KCuTe [P4/nmm] was studied in HSE06, where its computed lowest direct bandgap equals 1.81 eV and its bandgap calculated with spin–orbit coupling (SOC) equals 1.60 eV.
Within r2SCAN, Ba₂₄FeZr₅O₃₆ [P1] is found to have a bulk modulus of 79 GPa.
Within r2SCAN, the (103) facet of Sc₂Ni₃P₄ [P4̄m2] is found to have a r2SCAN molecular adsorption energy of H₂ of -0.32 eV.
In₃TeS₃ [I4̄3m] was studied in r2SCAN, where its V/N equals 24 Å^3/atom.
Within r2SCAN, from the Fermi surface, Ni₂InGe [P2₁/m] is found to have a ⟨ħω_p⟩ of 5.99 eV.
Within r2SCAN, Ti7Mo(CO3)16 [P-1] is found to have a heat of formation of -1.9 eV per atom.
Measurements on Ba6Mg11F34 (P-1) find a volume of 13.25 Å³/atom (diffraction). Within r2SCAN, Ba₆Mg₁₁F₃₄ [P1̄] is found to have a V/N of 13 Å^3/atom.
LaNi2AsO6 [P1] was studied in r2SCAN+U+rVV10, where its bulk modulus equals 121 GPa.
Within r2SCAN, HoTaO₄ [P2/c] is found to have a theoretical density of 9.39 g/cc and an energy relative to competing phases of -69 meV atom⁻¹.
Within r2SCAN+rVV10, the (201) surface of Sc4C5 [Pbam] is found to have an electron work function of 3.0 eV.
CaBi₂SnO₆ [R3] was studied in HSE06, where its heat of formation equals -1.7 eV per atom.
Within r2SCAN, MgZnSi₂As₄ [I4̄] is found to have a shear modulus G of 39 GPa and a modulus of elasticity in tension of 98 GPa.